{"formula": "Zn3SSeTe", "sg": "#44", "xc": "GGA-PBEsol", "remark": "without LO-TO splitting", "highest optical phonon frequency at Γ [cm^-1]": 279}
{"formula": "GeSi2", "sg": "#141", "xc": "GGA-PBEsol", "remark": "without LO-TO splitting", "highest optical phonon frequency at Γ [cm^-1]": 481}
{"formula": "PtSr2H4", "sg": "#139", "case": "-2% biaxial strain parallel to (001)", "xc": "SevenNet-l3i5 (machine-learned potential)", "remark": "without LO-TO splitting", "highest optical phonon frequency at Γ [cm^-1]": 1951}
{"formula": "Sn2ScLiO6", "sg": "#146", "case": "-2.4% axial strain in the [0001] direction", "xc": "rigid-ion Morse (force field)", "remark": "without LO-TO splitting", "highest optical phonon frequency at Γ [cm^-1]": 808}
{"formula": "Zn2Au2Ba3As4", "sg": "#164", "case": "-1.5% axial strain in the [1-100] direction", "xc": "r²SCAN", "remark": "without LO-TO splitting", "highest optical phonon frequency at Γ [cm^-1]": 201}
{"formula": "Pd3Pt2", "sg": "#139", "case": "+1.5% biaxial strain parallel to (110)", "xc": "SevenNet-l3i5 (machine-learned potential)", "remark": "without LO-TO splitting", "highest optical phonon frequency at Γ [cm^-1]": 165}
{"formula": "InSb", "sg": "#129", "case": "lattice fixed to that of InBi", "experiment": "unstrained InSb (zinc blende, F-43m): highest zone-centre phonon 180 cm⁻¹ (Raman spectroscopy)", "xc": "rVV10", "remark": "without LO-TO splitting", "highest optical phonon frequency at Γ [cm^-1]": 131}
{"formula": "ZrV2N", "sg": "#65", "xc": "HISS", "remark": "doubtful: the k-mesh, or the interpolation on it, may be too coarse; without LO-TO splitting", "highest optical phonon frequency at Γ [cm^-1]": 649}
{"formula": "YSH", "sg": "#194", "case": "+2% biaxial strain parallel to (11-20)", "xc": "HSE", "remark": "without LO-TO splitting", "highest optical phonon frequency at Γ [cm^-1]": 1214}
{"formula": "Ga5Zn3", "sg": "#166", "xc": "GGA-PBEsol", "remark": "without LO-TO splitting", "highest optical phonon frequency at Γ [cm^-1]": 229}
{"formula": "MoCaBa2O6", "sg": "#12", "experiment": "MoCaBa2O6 (Fm-3m): highest zone-centre phonon 802 cm⁻¹ (powder, Raman)", "xc": "r²SCAN", "remark": "without LO-TO splitting", "highest optical phonon frequency at Γ [cm^-1]": 800}
{"formula": "PtPd5", "sg": "#65", "xc": "GGA-PBEsol", "remark": "without LO-TO splitting", "highest optical phonon frequency at Γ [cm^-1]": 226}